{"formula": "tetragonal BaMnAgSb2 (barium manganese silver antimonide)", "sg": "I-4m2", "xc": "PBE", "max. atomic moment [Bohr magnetons]": 3.86, "saturation magnetization [T]": 0.34, "magnitude of the spin polarization at the Fermi level [%]": 92, "energy advantage of parallel spin alignment over the best alternative arrangement [meV per magnetic atom]": 62}
{"formula": "triclinic RbSbS2", "sg": "P-1", "xc": "PBE", "V/N [A^3/atom]": 32.2, "measured": "RbSbS2 (P1): volume = 29.52 Å³/atom (diffraction)"}
{"formula": "orthorhombic Ba2CuTcO5 (barium copper technetium oxide)", "sg": "Pmmm", "xc": "r2SCAN+rVV10", "magnetic moment [μB per atom]": 0.00}
{"formula": "cubic strontium hydroxide bromide (Sr(OH)Br)", "sg": "P213", "xc": "r2SCAN+rVV10", "mass density [g cm⁻³]": 4.03, "cohesive energy per atom [eV atom⁻¹]": 4.38}
{"formula": "tetragonal TlLaTe4 (thallium lanthanum telluride)", "sg": "P4/nbm", "xc": "r2SCAN+rVV10", "computed band gap Eg [eV]": 0.57}
{"formula": "tetragonal MgZnSe2 (magnesium zinc selenide)", "sg": "I-42d", "xc": "HSE06", "V/N [A^3/atom]": 24.8}
{"formula": "glaserite-type K3ScV2O8", "xc": "PBEsol", "computed band gap Eg [eV]": 3.10}
{"formula": "beta-Ti6Sn5", "xc": "r2SCAN", "V/N [A^3/atom]": 19.3, "measured": "volume = 19.04 Å³/atom (diffraction)"}
{"formula": "orthorhombic Ca3Zn5Ge (calcium zinc germanide)", "sg": "Ima2", "xc": "r2SCAN", "formation energy per atom [eV atom⁻¹]": -0.41}
{"formula": "triclinic CuSnF6 (copper tin fluoride)", "sg": "P-1", "xc": "r2SCAN", "computed smallest valence-to-conduction band separation at the same k-point [eV]": 1.24}
{"formula": "monoclinic Mg4SiTe6", "sg": "Cc", "xc": "r2SCANh", "magnetic moment [μB per atom]": 0.00}
{"formula": "cubic Ba2PbUO6 (barium lead uranium oxide)", "sg": "Fm-3m", "xc": "r2SCAN", "V/N [A^3/atom]": 18.0}